DFT results

HSE06@PBE run on trigonal Zn3SSe2 (P3m1) finished: computed electronic band gap = 2.25 eV
DFT (PBEsol) run on Ti3Ag (Pm-3m) finished: computed electronic band gap = 0.00 eV
r2SCAN+D4 run on trirutile MgSb2O6 finished: computed electronic band gap = 2.02 eV; vs experiment: optical gap = 4.3 eV (powder, optical)
PBE0@PBE run on (11-20) CuPt-ordered Ga2PAs surface, 3.9 Å film finished: computed electronic band gap = 3.10 eV; vs experiment: bulk GaP0.5As0.5 (alloy, F-43m): band gap = 2.05 eV
DFT (PBEsol) run on WMo (Cmmm), (100) surface, 7.8 Å film finished: computed electronic band gap = 0.00 eV
DFT (PBEsol) run on cubic ScAuGe (F-43m) finished: computed electronic band gap = 0.31 eV
DFT (PBEsol) run on wurtzite AlP (P63mc), (10-10) surface, 16.7 Å film finished: computed electronic band gap = 1.72 eV; vs experiment: bulk AlP (phase not stated): band gap = 2.5 eV (at 0 or 4 K)
PBE+D3(BJ) run on rhombohedral ScNbPTe2 (R3m), freestanding sheet, 1 layer finished: computed electronic band gap = 0.00 eV
DFT (PBEsol) run on rock-salt LiCl (Fm-3m), (001) surface, 12.8 Å film finished: computed electronic band gap = 5.91 eV; vs experiment: bulk LiCl (rock salt, Fm-3m): band gap = 9.4 eV (mostly low-temperature values)
HSE06 hybrid DFT run on (010) löllingite-type RuAs2 surface, 12.3 Å film finished: computed electronic band gap = 0.90 eV; vs experiment: bulk RuAs2 (Pnnm): optical gap = 0.8 eV (powder, 295 K, approximate, diffuse reflectance)
r2SCAN meta-GGA run on Al3GaP3As (Cm) finished: computed electronic band gap = 1.85 eV
rVV10 run on orthorhombic GeS (Pnma) finished: computed electronic band gap = 1.32 eV; vs experiment: band gap = 1.59 eV (single crystal, room-temperature absorption)
DFT (PBEsol) run on diamond-cubic Ge (Fd-3m), (110) surface, 8.0 Å film, hydrogen-capped (remark: doubtful) finished: computed electronic band gap = 0.90 eV
BLYP run on (110) tetragonal GaAlN2 surface (P4/mmm), 18.6 Å film finished: computed electronic band gap = 0.72 eV
DFT (PBEsol) run on (001) monoclinic W3Mo2 surface (C2/m), 5.0 Å film finished: computed electronic band gap = 0.00 eV
DFT (PBE) run on HfZrSnSe6 (P312), sheet, 3 layers finished: computed electronic band gap = 0.00 eV